Computed values

crystal  space group  case  experiment  theory  remark  result
monoclinic ordered W0.75Mo0.25O3  Cm  at a pressure of 5 GPa  -  PET-OMat-S (machine-learned potential)  -  average volume per atom 14 Å³ per atom
rhombohedral SnZn3MgO6  R3m  -0.5% strain applied along the [1-100] axis  -  PBEsol  -  computed smallest direct gap 0.218 eV
C14 Laves phase Fe2Nb  P63/mmc  FM spin arrangement  -  PBE  -  net spin moment 0.7 μB/atom
rhombohedral ZrAl2CaO6  R32  -  -  SevenNet-l3i5 (machine-learned potential)  -  formation energy per atom -3.0 eV atom⁻¹
rhombohedral NiPt  R-3m  -  Ni0.5Pt0.5 (alloy, Fm-3m): saturation moment per atom = 0.22 μB (average moment per atom)  WC  -  net spin moment 0.5 μB/atom
hexagonal ordered NiP0.5As0.5  P-6m2  +1% (0001) biaxial strain  -  LDA  -  density of electronic states g(E) within roughly 0.2 eV on either side of the Fermi level 0.520 states/eV per atom; E(ε) − E(0) 2.473 meV/atom; half-trace of the in-plane stress tensor (compression negative) 2.730 GPa
orthorhombic ReMo2NbS8  Imm2  -0.75% (010) biaxial strain  -  PBE+D3(BJ)  -  average volume per atom 17 Å³ per atom
cubic rubidium chloride  Pm-3m  +3% (111) biaxial strain  unstrained RbCl (NaCl structure, Fm-3m): static permittivity = 4.9 (300 K)  PBEsol  -  low-frequency dielectric constant 10
beta-trigermanium tetranitride  -  -  -  MACE-MPA-0+D3(BJ) (machine-learned potential)  -  average volume per atom 12 Å³ per atom
Ge3SSeTe  Cm  +4.5% shear strain between [010] and [001]  -  PBE  doubtful  me* 0.20 m_e
tetragonal NbTiSr2O6  P4/mmm  +1.6% (110) biaxial strain, out-of-plane dimension fixed  -  PET-OMat-S (machine-learned potential)  -  E(ε) − E(0) 7.961 meV/atom; half-trace of the in-plane stress tensor (compression negative) 5.905 GPa
orthorhombic Ge2SiC  Pmm2  -2% strain applied along the [010] axis  -  PET-MAD-S 1.6 (machine-learned potential)  doubtful: it relaxed to a cell whose proportions differ from the given one's by over 8%; without LO-TO splitting  top zone-centre optical mode 641 1/cm
trigonal Al2InP3  P3m1  -  -  GFN1-xTB (tight binding)  -  average volume per atom 23 Å³ per atom
HfPtSi2  Pmn21  -3.6% biaxial strain in the (001) plane  -  PBE  -  density of electronic states g(E) within roughly 0.2 eV on either side of the Fermi level 0.333 states/eV per atom; half-trace of the in-plane stress tensor (compression negative) -8.312 GPa
monoclinic WTa3C2N2  Cm  +1.2% (100) biaxial strain  -  PBE  -  density of electronic states g(E) within roughly 0.2 eV on either side of the Fermi level 0.404 states/eV per atom; E(ε) − E(0) 7.311 meV/atom; half-trace of the in-plane stress tensor (compression negative) 8.787 GPa
orthorhombic CaSe3  Pmm2  -  -  PBE+D3(BJ)  -  formation energy per atom -0.9 eV atom⁻¹